Calculated properties

PdBa4Se3 in Pm-3m by r2SCAN+rVV10 -> volume 35.5 A^3/atom
Ta4IrIn3Bi7TlO28 in P1 by HSE06 -> volume 14.1 A^3/atom
Ni2GeAs2TeO12 in P312 by HSE06 -> volume 10.2 A^3/atom
Bi2Pd in Pa-3 by r2SCAN -> volume 25.9 A^3/atom; vs measured: Bi2Pd (I4/mmm): volume 24.46 Å³/atom (diffraction)
TiSr2GeO6 in Fm-3m by r2SCAN -> volume 11.4 A^3/atom
BiTi6S13Cl in R-3 by HSE06+D3 -> volume 21.0 A^3/atom
ThPa2Te9 in P-1 by optB86b-vdW -> volume 32.5 A^3/atom
Pd5CoTi2 in Pmmm by r2SCAN -> volume 14.3 A^3/atom